Formula	Symmetry	Theory	Volume per atom [A^3/atom]	measured
K₂BrF₈	C2/m	DFT (r2SCAN)	18	-
LaRh4Bi12	Im-3	r2SCAN+rVV10	27	-
GaFe₈	I4/mmm	DFT (r2SCAN)	12	-
YMgCu	Pnma	DFT (r2SCAN)	21	-
VMnAs	Pnma	DFT (r2SCAN)	15	VMnAs (P4/nmm): volume 14.97 Å³/atom (diffraction)
trisodium arsenide (Na₃As)	P6₃cm	DFT (r2SCAN)	25	Na3As (P63/mmc): volume 25.17 Å³/atom (diffraction)
Ni₈Mn₃Sc	P3m1	DFT (r2SCAN)	12	-
Cm₂GeMoO₈	I4̄	DFT (r2SCAN)	13	-
Ba3Pd2O7	I4/mmm	DFT (r2SCAN)	15	-
SnTlSe₃	P1̄	r2SCAN+rVV10	29	-
K3LaTh2Te6	C2/m	r2SCAN+rVV10	37	-
ordered LiTlSe₁.₅S₀.₅	C2	r2SCAN+rVV10	26	-
TlKAs₂O₇	P1	DFT (r2SCAN)	16	-
CaRh2In2	P4/mbm	DFT (r2SCAN)	19	-
Fe3Ni2Pd3	Pmmm	DFT (r2SCAN)	13	-
Zn₅Au₅Pd₂	C2/m	DFT (r2SCAN)	16	-
Sn₂Ag₂Mg₂Ca	R3̄m	DFT (r2SCAN)	23	-
ZnCuRhBa	R3m	DFT (r2SCAN)	23	-
Na4AgCu3F12	Im-3	r2SCAN+U	13	-
LiAgCl2	P-4m2	DFT (r2SCAN)	23	-
Pu₃CeK₃Se₈	R3̄m	r2SCAN+rVV10	32	-
CsKYb2Bi2	P4mm	r2SCAN+rVV10	42	-
PuBaBr₆	R3̄	r2SCAN+U	39	-
Zn₃IrCa	Cmcm	DFT (r2SCAN)	18	-